Simulation summary

Task: estimate the optB88-vdW result for Zr2SSeTe2 (P3m1) (+1.6% uniaxial strain along [11-20], other dimensions held).
Answer: DOS within ~0.2 eV of E_F 0.519 states/eV per atom, strain energy per atom 1.707 meV atom⁻¹ and tension-positive uniaxial stress 1.372 GPa

Q: What does DFT-PBEsol give for rutile-type ZrO2?
A: The min. optical phonon freq. at Γ (imag. as negative) is 112.3 cm⁻¹.

Q: What does DFT (r2SCAN) give for TiPt5P (P4/mmm) (on the lattice of ScPt5P)?
A: The intrinsic resistivity at 300 K is 75.2 micro-ohm cm.

Task: estimate the hybrid DFT (HSE06) result for PbCd4Te2Se3 (Cm).
Answer: average volume per atom 33.0 Å3/atom

Task: estimate the DFT (r2SCAN) result for Pb2ZnO3 (Immm).
Answer: formation energy -1.08 eV/atom

Q: What does DFT-PBEsol give for Ca3PBr3 (Pm-3m)?
A: The total (electronic + ionic) dielectric constant is 11.3.

Q: What does DFT (r2SCAN) give for Mg2AgInSe4 (I-42m) (at 1 GPa)?
A: The min. optical phonon freq. at Γ (imag. as negative) is 43.91 cm⁻¹, the direction-averaged optical dielectric constant is 5.597 and the long-wavelength refractive index n_∞ averaged over polarisation directions is 2.366.

Q: What does r²SCANh give for In2Al3As3P2 (Imm2) (at 6 GPa)?
A: The computed minimum direct band gap is 2.039 eV.

Q: What does hybrid DFT (HSE06) give for HfSi2GeO8 (Cmm2)?
A: The average volume per atom is 9.3 Å3/atom.

Task: estimate the PET-MAD-S 1.6 (machine-learned potential) result for ScAlN2 (P-4m2) (at 4 GPa).
Answer: average volume per atom 12.1 Å3/atom

Q: What does rVV10 give for HfZrPtSe6 (P3m1)?
A: The DOS within ~0.2 eV of E_F is 0.098 states/eV per atom.

Q: What does HSEsol give for ScVO4 (Cmcm)?
A: The computed minimum direct band gap is 4.541 eV.
In the lab, ScVO4 (I41/amd) shows an optical gap of 3.49 eV (77 K, lowest band of the luminescence excitation spectrum).

Task: estimate the HSE12 result for MgCN2 (R-3m).
Answer: computed E_gap 5.40 eV

Task: estimate the DFT (r2SCAN) result for VAuGa2 (P4/mmm).
Answer: DOS within ~0.2 eV of E_F 0.386 states/eV per atom, mean magnitude of the group velocity on the Fermi surface 4.126 10⁵ m/s, unscreened plasma energy averaged over polarisation directions 3.964 eV, Drude plasma frequency for light polarized in the basal plane 4.182 eV, c-axis Drude plasma frequency 3.488 eV and ρ_0λ averaged over transport directions 17.25 10⁻¹⁶ Ω m²

Q: What does DFT-PBEsol give for In3AlAsSb3 (Amm2)?
A: The average volume per atom is 31.5 Å3/atom.

Task: estimate the DFT-PBEsol result for Cd4S2SeTe (P-4m2).
Answer: average volume per atom 27.7 Å3/atom

Task: estimate the DFT (r2SCAN) result for CaCdSe2 (R-3m).
Answer: CBM effective mass 0.16 m₀

Q: What does DFT-PBEsol give for W3VN4 (Pm)?
A: The DOS within ~0.2 eV of E_F is 0.591 states/eV per atom, the modulus of rigidity (Hill average) is 65.43 GPa, the polycrystalline Young's modulus (Hill) is 182.2 GPa, the Poisson's ratio (Voigt–Reuss–Hill average) is 0.392, the speed of sound (longitudinal, polycrystalline) is 5.521 km/s and the v_t (polycrystal) is 2.326 km/s.

Task: estimate the DFT (r2SCAN) result for Zr2CS MAX phase.
Answer: intrinsic resistivity at 300 K 15.9 micro-ohm cm
In experiments on it, the resistivity is 176 μΩ cm (211 MAX phase, hexagonal, ceramic, 99.2% dense, 293.15 K, four-probe).

Q: What does HISS give for Zr3NiO (Cmcm) (+2% biaxial strain in the (001) plane)?
A: The DOS within ~0.2 eV of E_F is 0.449 states/eV per atom, the strain energy per atom is 13.19 meV atom⁻¹ and the average in-plane stress (σ_xx + σ_yy)/2 (tensile > 0) is 6.528 GPa.

Q: What does WC give for Ba2AuP (Fm-3m)?
A: The CBM effective mass is 0.14 m₀.

Q: What does DFT-PBEsol give for Mg2CdSe2Te (Cmc21) (-2% uniaxial strain along [100])?
A: The average volume per atom is 28.6 Å3/atom.

Q: What does DFT-PBEsol give for BaZnAg2Ga (I4mm)?
A: The v_t (polycrystal) is 1.415 km/s and the Debye characteristic temperature from elastic data is 168.6 K.

Task: estimate the DFT-PBEsol result for MgFeNi2C (P4/mmm) (-0.5% uniaxial strain along [100]) (remark: without LO-TO splitting).
Answer: highest optical phonon frequency at Γ 615 cm⁻¹